When NaAlSiO4 (space group I-4, no. 82) is calculated with DFT (PBEsol), the average volume per atom is 13.5 Å³/atom. In the lab, NaAlSiO4 (P32) shows a volume of 13.44 Å³/atom (300 K, diffraction).
When HfPd2Cu (space group I4/mmm, no. 139) is calculated with RPA@r2SCAN, the ΔH_f is -0.67 eV atom⁻¹.
When Rb3CrTe4 (space group I-43m, no. 217) (-1.5% biaxial strain in (001), no Poisson relaxation) is calculated with MACE-MPA-0 (machine-learned potential), the strain-induced change in total energy is 1.703 meV/atom and the mean in-plane stress σ_∥ (positive = tensile) is -0.424 GPa.
When Pb4SnS2Se3 (space group R-3m, no. 166) is calculated with HSE06 hybrid DFT, the calculated smallest valence-to-conduction band gap at the same k-point is 0.615 eV.
When NbWMn2 (space group P4/mmm, no. 123) (P4/mmm configuration, 67% heteroatomic pairs) is calculated with HSE06 hybrid DFT (remark: doubtful: it includes the strain energy of another functional's geometry), the ΔE relative to the Fm-3m configuration is 1.390 meV/atom.
We ran N12-SX on Ta7Co (space group Pm-3, no. 200) and found that its near-Fermi-level density of states (DOS, window half-width ≈ 0.2 eV) is 0.556 states/eV per atom.
When SrLiTeF (space group P4/nmm, no. 129) is calculated with DFT (PBEsol) (remark: doubtful), the reciprocal of the direction-averaged inverse hole effective mass is 0.554 m_e.
When Ti4Mn3Ru (space group Pmmm, no. 47) (-0.8% biaxial strain parallel to (001)) is calculated with DFT (PBEsol), the largest Ru–ligand distance in the first coordination shell is 2.622 Å and the lattice strain perpendicular to the (001) planes is 0.824 %.
When CaAu2Se4 (space group I41/a) (at 1 GPa) is calculated with BLYP, the average volume per atom is 26.0 Å³/atom.
We ran r2SCAN meta-GGA on K2Tl3 (space group I4/mmm, no. 139) and found that its ΔH_f is -0.12 eV atom⁻¹.
When NbCo3Ti2 (space group P4/mmm, no. 123) is calculated with MACE-MPA-0 (machine-learned potential), the lowest zone-center optical phonon frequency (negative if imaginary) is 90.01 cm^-1.
When LaZr2Al (space group Cmcm, no. 63) is calculated with MACE-MPA-0 (machine-learned potential), the average volume per atom is 25.8 Å³/atom.
We ran PBEsol+SOC on Nb2GaC (space group R-3m, no. 166) and found that its calculated energy gap is 0.00 eV.
We ran DFT (PBEsol) on a two-dimensional crystal of ZrSnS2Se2 (biaxially strained in plane by -1%) and found that its near-Fermi-level density of states (DOS, window half-width ≈ 0.2 eV) is 0.160 states/eV per atom, its strain-induced change in total energy is 2.006 meV/atom and its mean normal membrane stress (tension positive) is -0.786 N/m.
We ran r2SCAN meta-GGA on WFe3 (space group P4/mmm, no. 123) and found that its average volume per atom is 12.6 Å³/atom.
We ran r2SCAN meta-GGA on Hf2CrMn (space group Fm-3m, no. 225) and found that its calculated energy gap is 0.00 eV.
When Ag2HgGeS2Te2 (space group Aem2, no. 39) is calculated with mBJ, the median of the optical transition energies is 4.255 eV.
When TlGaF6 (space group R-3, no. 148) (+3% biaxial strain in (0001), no Poisson relaxation) is calculated with r2SCAN meta-GGA, the strain-induced change in total energy is 1.684 meV/atom and the mean in-plane stress σ_∥ (positive = tensile) is 1.304 GPa.
When Sc4As2Se3 (space group C2/m, no. 12) (+1.5% [010] uniaxial strain) is calculated with HSE06 hybrid DFT, the cell length a is 12.79 Å, the b lattice parameter is 3.952 Å, the unit-cell edge length c is 9.645 Å, the density is 4.476 g/cm3, the average nearest-neighbor distance ⟨d_NN⟩ is 2.633 Å and the smallest first-neighbour distance of arsenic is 2.547 Å.
We ran PET-OMat-S (machine-learned potential) on CoIrF6 (space group R-3) and found that its average volume per atom is 13.3 Å³/atom.
We ran AM05 on Hf6Ga2C (space group P4/mmm, no. 123) (same cell size and shape as Ti6Ga2C) and found that its near-Fermi-level density of states (DOS, window half-width ≈ 0.2 eV) is 0.603 states/eV per atom.
We ran MACE-MPA-0 (machine-learned potential) on Na6CdSn2 (space group C2/m, no. 12) (remark: without LO-TO splitting) and found that its ω_max(Γ) is 172 cm^-1.
When Sn4SiS4Se6 (space group P3m1, no. 156) is calculated with r2SCAN meta-GGA, the calculated energy gap is 0.52 eV.
When Hf2Ir2Co2InSn (space group P-4m2, no. 115) is calculated with r2SCAN meta-GGA, the near-Fermi-level density of states (DOS, window half-width ≈ 0.2 eV) is 0.242 states/eV per atom, the spin polarisation in the vicinity of the Fermi level is 65.96 % and the largest local magnetic moment (spin contribution) is 1.621 Bohr magnetons.